{"compound": "Mg₂PtCd", "space_group": "P6₃/mmc, No. 194", "method": "LDA", "atomic volume [A^3/atom]": 18.5}
{"compound": "B2 AuCd", "space_group": "Pm-3m", "method": "revPBE", "atomic volume [A^3/atom]": 19.8, "lab value": "volume = 18.30 Å³/atom (diffraction)"}
{"compound": "InS", "space_group": "P6̄m2, No. 187", "system": "1.5 GPa", "method": "LDA", "atomic volume [A^3/atom]": 24.0, "lab value": "InS (Pnnm) at ambient pressure: volume = 23.29 Å³/atom (diffraction)"}
{"compound": "ordered Sn₀.₁₂₅Si₀.₃₇₅Ge₀.₅", "space_group": "Amm2, No. 38", "system": "4 GPa", "method": "GGA-PBE", "atomic volume [A^3/atom]": 22.6}
{"compound": "Ge2BC2", "space_group": "I4/mmm", "method": "GGA-PBE", "atomic volume [A^3/atom]": 12.7}
{"compound": "PbVO₄", "space_group": "I4₁/amd, No. 141", "method": "PET-OMat-S (machine-learned potential)", "atomic volume [A^3/atom]": 14.7}
{"compound": "W₃VS₈", "space_group": "Pmm2, No. 25", "method": "GFN1-xTB (tight binding)", "atomic volume [A^3/atom]": 16.5}
{"compound": "GaAlPSb", "space_group": "R3m, No. 160", "method": "LDA", "atomic volume [A^3/atom]": 23.9}
{"compound": "ordered Sn₀.₂₅Ge₀.₇₅Te", "space_group": "Pm, No. 6", "system": "under biaxial strain of +3% in the (001) plane", "method": "LDA", "atomic volume [A^3/atom]": 28.5}
{"compound": "WSi2", "space_group": "P6/mmm", "method": "MACE-MPA-0 (machine-learned potential)", "atomic volume [A^3/atom]": 13.8, "lab value": "WSi2 (I4/mmm): volume = 13.48 Å³/atom (diffraction)"}
{"compound": "Ba8As4OH2", "space_group": "I4/mmm", "system": "+0.5% uniaxial strain along [001]", "method": "SevenNet-0 (machine-learned potential)", "atomic volume [A^3/atom]": 32.1}
{"compound": "K₂LaNdO₄", "space_group": "I4̄m2, No. 119", "method": "MACE-MPA-0 (machine-learned potential)", "atomic volume [A^3/atom]": 18.0}
{"compound": "Hf₃Cu₄Ge₂", "space_group": "P6̄2m, No. 189", "method": "GGA-PBE", "atomic volume [A^3/atom]": 15.8}
{"compound": "TaVN2", "space_group": "P-6", "method": "PW91", "atomic volume [A^3/atom]": 10.5}
{"compound": "ZnSc₂SiO₆", "space_group": "I4/m, No. 87", "system": "2 GPa", "method": "PET-MAD-S 1.6 (machine-learned potential)", "atomic volume [A^3/atom]": 9.6}
{"compound": "InGaPSb", "space_group": "Pmm2, No. 25", "method": "PET-OMAD-S+D3(BJ) (machine-learned potential)", "atomic volume [A^3/atom]": 25.9}